Task: estimate the DFT-PBEsol result for orthorhombic AlNbO$_{4}$ (P2$_{1}$2$_{1}$2, orthorhombic) (biaxially strained by -1% in the (100) plane) (remark: without LO-TO splitting).
Answer: highest zone-center phonon 830 cm⁻¹

Task: estimate the MACE-MPA-0 (machine-learned potential) result for Co4IrNiAl2 (Cmmm, No. 65) (remark: without LO-TO splitting).
Answer: highest zone-center phonon 317 cm⁻¹

Q: What does DFT-PBEsol give for tetragonal Sr$_{2}$CoSbO$_{6}$ (I4/m, tetragonal) (remark: not the ground state; without LO-TO splitting)?
A: The highest zone-center phonon is 591 cm⁻¹.

Task: estimate the HSE06+D3 result for rhombohedral CO$_{2}$ (R$\bar{3}$c, rhombohedral) (under an applied pressure of 4 GPa) (remark: without LO-TO splitting).
Answer: highest zone-center phonon 2493 cm⁻¹
In experiments on CO2 (alpha-CO2 (cubic), Pa-3), the highest zone-centre phonon is 2344 cm⁻¹ (film, 65 K, infrared transmission spectroscopy).

Task: estimate the DFT-PBEsol result for monoclinic SrAg$_{2}$S$_{2}$ (C2/c, monoclinic) (remark: doubtful: it relaxed to a cell whose proportions differ from the given one's by over 8%; without LO-TO splitting).
Answer: highest zone-center phonon 289 cm⁻¹

Q: What does PET-OMat-S (machine-learned potential) give for HfTi2C2 (P3m1) (remark: without LO-TO splitting)?
A: The highest zone-center phonon is 626 cm⁻¹.

Q: What does DFT-PBEsol give for CuPt-ordered Ga$_{2}$PAs (R3m, rhombohedral) (under an applied pressure of 1.5 GPa) (remark: without LO-TO splitting)?
A: The highest zone-center phonon is 359 cm⁻¹.

Q: What does DFT (r2SCAN) give for cubic Ir$_{2}$CdGa (Fm$\bar{3}$m, cubic) (remark: without LO-TO splitting)?
A: The highest zone-center phonon is 209 cm⁻¹.

Q: What does hybrid DFT (HSE06) give for orthorhombic CaLaGeSn (Amm2, orthorhombic) (remark: without LO-TO splitting)?
A: The highest zone-center phonon is 189 cm⁻¹.

Task: estimate the DFT-PBEsol result for rocksaline MgMoN$_{2}$ (biaxially strained by +1.5% in the (0001) plane) (remark: without LO-TO splitting).
Answer: highest zone-center phonon 763 cm⁻¹

Task: estimate the SevenNet-l3i5 (machine-learned potential) result for monoclinic Ta$_{5}$Sb (P2/m, monoclinic) (remark: doubtful: it relaxed to a cell whose proportions differ from the given one's by over 8%; without LO-TO splitting).
Answer: highest zone-center phonon 163 cm⁻¹

Q: What does vdW-DF2 give for KTlBiH (P3m1) (remark: without LO-TO splitting)?
A: The highest zone-center phonon is 1006 cm⁻¹.